First-principles data

[PBE] NbMoO5 [Amm2], 2 GPa: density of states within about 0.2 eV of the Fermi level = 0.258 states/eV per atom, spin polarisation near the Fermi level = 8.85 %, largest spin moment on one atom = 0.307 μB
[PET-MAD-S 1.6 (machine-learned potential)] InAl3P2As2 [R3m], (0001) in-plane biaxial strain of -1.5%: volume = 22.5 Å³/atom
[PBE] Ca3ZnO4 [Imm2]: density = 3.317 g/cm³, mean distance to the nearest neighbour = 2.174 Å, lattice constant a = 3.837 Å, lattice constant b = 9.637 Å, lattice constant c = 6.758 Å, mean distance from the Ca site to its 5 nearest neighbours = 2.320 Å
[GLLB-SC] β-sodium disulfide, (0001) in-plane biaxial strain of +2% (remark: doubtful): hole mass (harmonic mean over directions) = 1.332 m_e
[r2SCAN] Ti2V2Si3Pd [Pm], ε_[001] = +2%, uniaxial: lattice constant a = 5.100 Å, lattice constant b = 3.571 Å, lattice constant c = 6.454 Å, density = 5.494 g/cm³, mean distance to the nearest neighbour = 2.456 Å, shortest distance from Pd to its first shell of neighbours = 2.351 Å
[PBEsol] 15R-zinc sulfide [R3m]: computed band gap = 2.11 eV; vs measured: ZnS (zinc blende, F-43m): band gap = 3.68 eV (direct, bulk)
[r2SCAN+rVV10] hafnium oxide [P-3m1]: volume = 13.5 Å³/atom; vs measured: HfO2 (P21/c): volume = 11.53 Å³/atom (diffraction)
[r2SCAN+rVV10] antiperovskite Sc3BPb: bulk modulus = 85 GPa
[HSE06@PBE] InGa2BP4 [P3m1]: computed band gap = 0.83 eV
[PBE+SOC] K2TlIn [F-43m], ε_[110] = -2.4%, uniaxial: density of states within about 0.2 eV of the Fermi level = 0.205 states/eV per atom, mean Fermi velocity = 4.753 10⁵ m/s
[PBEsol] Sn3Ge2SiN8 [C2/m], ε_[001] = +2%, uniaxial: mean electron mass = 0.14 m_e
[GW (G₀W₀@PBE)] ZnSiN2 [P3m1], +2.4% biaxial strain in the (0001) plane: computed band gap = 1.40 eV
[r2SCAN] InAlB2N4 [Pm]: lattice constant a = 4.985 Å, lattice constant b = 2.753 Å, lattice constant c = 6.117 Å, density = 4.441 g/cm³, mean distance to the nearest neighbour = 1.614 Å, β of the conventional cell = 102.2 °
[r2SCAN] CsKMgTe2 [P-4m2] (remark: without LO-TO splitting): top optical phonon = 231 cm-1
[PBEsol] yttrium niobate [I-4m2], (100) in-plane biaxial strain of +1.2%: lattice constant c = 11.07 Å, density = 4.609 g/cm³, mean distance to the nearest neighbour = 2.013 Å, shortest distance from Y to its first shell of neighbours = 2.148 Å, longest distance from Y to its first shell of neighbours = 2.162 Å, strain normal to the (100) plane = -0.818 %; vs measured: unstrained YNbO4 (β-fergusonite, C2/c): density = 5.57 g/cm³ (calculated from cell)
[revPBE] VTa2C3 [P-3m1]: density of states within about 0.4 eV of the Fermi level = 0.403 states/eV per atom
[PBEsol] Cd3HgS3Se [Pm]: volume = 25.8 Å³/atom
[PBE] AgLi6BiO6 [R-3m]: hole mass (harmonic mean over directions) = 1.761 m_e
[PBE+D3(BJ)] Rb2K2Se3S3 [Cm]: hole mass (harmonic mean over directions) = 1.919 m_e
[r2SCAN] SnSi3 [P-4m2], -1.5% biaxial strain in the (001) plane: volume = 22.9 Å³/atom
[WC] Bi3AlO6 [R3]: mean electron mass = 1.53 m_e
[PBEsol] In2GaScP4 [P3m1]: density = 4.030 g/cm³, mean distance to the nearest neighbour = 2.474 Å, lattice constant a = 4.066 Å, lattice constant c = 13.47 Å, mean distance from the P site to its 4 nearest neighbours = 2.503 Å
[r2SCAN] NbWMoC3 [P3m1]: density of states within about 0.4 eV of the Fermi level = 0.360 states/eV per atom
[PBE+D3(BJ)] Zr2I3Br3 [Pm], at 0.5 GPa: lattice constant a = 6.732 Å, lattice constant b = 6.285 Å, lattice constant c = 6.962 Å, density = 5.123 g/cm³, mean distance to the nearest neighbour = 2.768 Å, shortest distance from I to its first shell of neighbours = 2.885 Å